{"compound": "sodium aluminum vanadium oxide NaAlVO₄", "space_group": "#82", "method": "PBEsol", "formation energy [eV/atom]": -2.42}
{"compound": "Sn₂Sb₂Te₃Se₂", "space_group": "#8", "method": "BEEF-vdW", "formation energy [eV/atom]": -0.20}
{"compound": "scandium hafnium oxide Sc₂Hf₂O₇", "space_group": "#12", "method": "r2SCAN+D3(BJ)-ATM", "remark": "doubtful", "mean electron effective mass [m_e]": 0.63}
{"compound": "Fe3Ge", "space_group": "Pm-3m", "system": "-0.8% biaxial strain in the (001) plane", "method": "PBEsol", "lowest optical phonon at the zone centre (negative if imaginary) [cm⁻¹]": 173.4}
{"compound": "Sb₂O₅", "space_group": "#43", "system": "+2% isotropic strain within the (001) plane", "method": "PBEsol", "remark": "doubtful: two programs disagree under PBEsol", "calculated smallest direct gap [eV]": 1.253}
{"compound": "LaAlPb intermetallic", "space_group": "#109", "method": "vdW-DF2", "remark": "doubtful: it includes the strain energy of another functional's geometry", "formation energy [eV/atom]": -0.20}
{"compound": "Cd₄SSe₂Te", "space_group": "#156", "method": "Stillinger-Weber (force field)", "bulk modulus [GPa]": 51}
{"compound": "hexagonal-diamond Ge", "space_group": "P63/mmc", "system": "+1.2% biaxial strain in the (11-20) plane", "method": "Tersoff (force field)", "volume [Å³/atom]": 23.0, "experiment": "unstrained Ge (Fd-3m): volume = 22.64 Å³/atom (298 K, diffraction)"}
{"compound": "lead tin telluride Pb₄SnTe₅", "space_group": "#12", "method": "PBEsol", "shear modulus (Hill average) [GPa]": 28.04, "Young's modulus (Hill average) [GPa]": 69.69, "Poisson's ratio (Hill average)": 0.243, "longitudinal speed of sound in a polycrystal [km/s]": 3.214, "transverse speed of sound in a polycrystal [km/s]": 1.873}
{"compound": "VWS₂Te₂", "space_group": "#156", "system": "lattice fixed to that of NbWS₂Te₂", "method": "r2SCAN+rVV10", "mean distance to the nearest neighbour [Å]": 2.514, "mean distance from the V site to its 3 nearest neighbours [Å]": 2.372}
{"compound": "alpha-SnS", "space_group": "#62", "system": "at 1.5 GPa", "method": "PBEsol", "shear modulus (Hill average) [GPa]": 28.12, "Young's modulus (Hill average) [GPa]": 70.55, "Poisson's ratio (Hill average)": 0.254, "longitudinal speed of sound in a polycrystal [km/s]": 3.930, "transverse speed of sound in a polycrystal [km/s]": 2.256, "experiment": "SnS (Pnma) at ambient pressure: shear modulus = 14.5 GPa (ultrasonic pulse echo), Young's modulus = 39.6 GPa (ultrasonic pulse echo), Poisson's ratio = 0.37 (ultrasonic pulse echo), longitudinal speed of sound = 3715 m/s, or 3.715 km/s (ultrasonic pulse echo), transverse speed of sound = 1701 m/s (ultrasonic pulse echo)"}
{"compound": "lithium aluminum lead oxide LiAlPb₂O₆", "space_group": "#146", "method": "SevenNet-l3i5 (machine-learned potential)", "volume [Å³/atom]": 11.9}
{"compound": "Zr₂Ta₂SiGe", "space_group": "#74", "system": "-1% isotropic strain within the (001) plane", "method": "PET-OMAD-S (machine-learned potential)", "energy relative to the unstrained cell [meV/atom]": 3.507, "mean in-plane stress, positive in tension [GPa]": -3.218}
{"compound": "strontium platinum indium silicide Sr₂Pt₂InSi", "space_group": "#99", "method": "HSE06", "lowest optical phonon at the zone centre (negative if imaginary) [cm⁻¹]": -41.76}
{"compound": "ZnCu₂ intermetallic", "space_group": "#227", "method": "HSE06", "volume [Å³/atom]": 13.5}
{"compound": "Rh₄As₄SeS₃", "space_group": "#8", "method": "PBEsol0", "remark": "doubtful", "calculated band gap [eV]": 1.28}
{"compound": "Ga₂AlP₂As", "space_group": "#119", "system": "-0.75% isotropic strain within the (001) plane", "method": "PBEsol on HSE06 bands with spin–orbit coupling", "electron mobility at 300 K (mean over directions) [cm²/(V s)]": 360.8, "electron mobility at 300 K (in the strained plane, on average) [cm²/(V s)]": 310.4, "electron mobility at 300 K (normal to the strained plane) [cm²/(V s)]": 461.6, "hole mobility at 300 K (mean over directions) [cm²/(V s)]": 371.2, "hole mobility at 300 K (in the strained plane, on average) [cm²/(V s)]": 411.3, "hole mobility at 300 K (normal to the strained plane) [cm²/(V s)]": 291.0}
{"compound": "Ba₃AsBr₃", "space_group": "#221", "method": "PBEsol", "elastic constant C44 [GPa]": 9.40, "Poisson's ratio (Hill average)": 0.269, "longitudinal speed of sound in a polycrystal [km/s]": 3.378, "transverse speed of sound in a polycrystal [km/s]": 1.899, "elastic Debye temperature [K]": 184.5}
{"compound": "cadmium hafnium oxide CdHfO₃", "space_group": "#148", "system": "+0.8% isotropic strain within the (101̄0) plane", "method": "PET-OMAD-S (machine-learned potential)", "energy relative to the unstrained cell [meV/atom]": 0.962, "mean in-plane stress, positive in tension [GPa]": 1.468}
{"compound": "InGa₃Sb₂As₂", "space_group": "#38", "method": "r2SCAN", "density [g/cm³]": 5.470, "mean distance to the nearest neighbour [Å]": 2.559, "lattice constant a [Å]": 4.238, "lattice constant b [Å]": 8.524, "lattice constant c [Å]": 12.06, "mean distance from the Ga site to its 4 nearest neighbours [Å]": 2.580}
{"compound": "Ti₆GaSn₂ intermetallic", "space_group": "#189", "method": "LDA", "volume [Å³/atom]": 17.2}
{"compound": "AgCuHgSnTe4", "space_group": "I-4", "method": "HSE12s", "calculated smallest direct gap [eV]": 0.341}
{"compound": "MgBeAsH", "space_group": "#156", "system": "lattice fixed to that of MgBePH", "method": "PBEsol", "lowest optical phonon at the zone centre (negative if imaginary) [cm⁻¹]": 172.7}
{"compound": "Ta₂WCo intermetallic", "space_group": "#225", "system": "lattice fixed to that of Ta₂WRu", "method": "PBEsol", "net magnetic moment [μB/atom]": 0.26}
{"compound": "TiCu₄Al intermetallic", "space_group": "#65", "method": "TM", "remark": "doubtful: it includes the strain energy of another functional's geometry", "formation energy [eV/atom]": -0.20}
{"compound": "cesium zinc antimonide CsZnSb", "space_group": "#194", "method": "PET-MAD-S 1.6 (machine-learned potential)", "bulk modulus [GPa]": 25}
{"compound": "InGaN2", "space_group": "I-42d", "system": "+1% biaxial strain in the (001) plane, other dimensions held", "method": "HSE06", "calculated smallest direct gap [eV]": 1.373, "experiment": "In0.5Ga0.5N (alloy, wurtzite, P63mc): band gap = 1.75 eV (film, 295 K, optical absorption)"}
{"compound": "cadmium mercury zinc sulfide Cd₂HgZnS₄", "space_group": "#115", "method": "LDA", "lowest optical phonon at the zone centre (negative if imaginary) [cm⁻¹]": 26.03}
{"compound": "Ba₂Mg₄Se₅S", "space_group": "#5", "method": "evGW@r2SCAN", "calculated band gap [eV]": 3.26}
{"compound": "Ga4AlP2Bi3", "space_group": "R3m", "method": "r2SCAN", "density of states within about 0.2 eV of the Fermi level [states/eV per atom]": 0.070}
{"compound": "Eu2FeH6", "space_group": "Fm-3m", "system": "-1% biaxial strain in the (001) plane", "method": "N12", "volume [Å³/atom]": 10.1}
{"compound": "TiTaCu", "space_group": "P4/nmm", "system": "at 9 GPa", "method": "EAM (force field)", "lowest optical phonon at the zone centre (negative if imaginary) [cm⁻¹]": 98.27}